r²SCAN gives alpha-titanium aluminum carbide 312 a density of electronic states g(E) within roughly 0.4 eV on either side of the Fermi level of 0.297 states/eV per atom. GGA-PBE gives PdPt2Te3 (Cmc2_1, orthorhombic) (+1% isotropic strain within the (001) plane) a cell volume per atom of 22.6 Å³ per atom. r²SCAN gives α-sodium disulfide (P-62m, hexagonal) a calculated min. direct gap of 2.032 eV. GGA-PBEsol gives rock-salt scandium phosphide (Fm-3m, cubic) (under an applied pressure of 4 GPa) a cell volume per atom of 17.5 Å³ per atom. In experiments on ScP (Fm-3m) at ambient pressure, the volume is 18.74 Å³/atom (diffraction).